DFT results

With DFT-HSE06, we obtain for cobalt tantalate (P4₂/mnm, #136) a local spin moment on Co of 2.64 Bohr magnetons.
Calculations on cobalt phosphorus trisulfide (C2/m, #12) with DFT-PBEsol yield a local spin moment on Co of 0.00 Bohr magnetons. Experimentally, it has an ordered moment of 3.4 μB (monoclinic layered van der Waals, for Co, neutron diffraction).
With rVV10, we obtain for rock-salt cobalt(II) oxide a local spin moment on Co of 2.34 Bohr magnetons. Measurements on CoO (Fm-3m) find an ordered moment of 3.8 μB (for Co, bulk).
With PBE0, we obtain for cobalt carbonate (R-3c, #167) a local spin moment on Co of 2.66 Bohr magnetons.
Calculations on cubic potassium cobalt fluoride with r2SCAN0 yield a local spin moment on Co of 2.66 Bohr magnetons. In the lab, it shows an ordered moment of 3.33 μB (powder, for Co, neutron diffraction).
Calculations on CoFe2O4 (Imma) with DFT-PBE yield a local spin moment on Co of 2.38 Bohr magnetons and a local spin moment on Fe of 3.49 Bohr magnetons.
With revPBE, we obtain for cubic CoSe2 (Pa-3) a local spin moment on Co of 0.90 Bohr magnetons.
With r2SCANh, we obtain for hcp Co (P63/mmc) a local spin moment on Co of 2.02 Bohr magnetons. In the lab, Co (P63/mmc) shows an ordered moment of 1.71 μB (powder, for Co).